compound; symmetry; functional; volume per atom [Å³ per atom]; experiment
Nb2K3AsSe11; Cc; r²SCAN+D4; 28.0; volume 27.76 Å³/atom (diffraction)
Li6Rb5B11O22; C2; vdW-DF2; 12.9; volume 12.34 Å³/atom (153 K, diffraction)
Bi4Ge3O12; I-43d; B3LYP; 16.4; volume 15.34 Å³/atom (diffraction)
barium vanadium oxide (BaV6O11); P63/mmc; vdW-DF-cx; 10.3; -
CuH; P63mc; PBEsol; 7.7; volume 8.36 Å³/atom (diffraction)
indium chloride (InCl3); C2/m; r²SCAN0; 27.9; -
tantalum chloride (TaCl3); C2/m; vdW-DF-cx; 23.1; TaCl3 (Fd-3m): volume 41.17 Å³/atom (diffraction)
Co2B; I4/mcm; PBE0; 8.7; volume 8.85 Å³/atom (diffraction)
uranium silicide (USi3); Pm-3m; rVV10; 16.7; volume 16.44 Å³/atom (diffraction)
Tl2Hg3S4; C2/c; vdW-DF-cx; 25.1; volume 25.07 Å³/atom (293 K, diffraction)
alpha-VNaO3; -; r²SCAN0; 13.6; VNaO3 (Cc): volume 13.74 Å³/atom (diffraction)
Pd2MnSn; Fm-3m; vdW-DF2; 18.2; volume 16.25 Å³/atom (diffraction)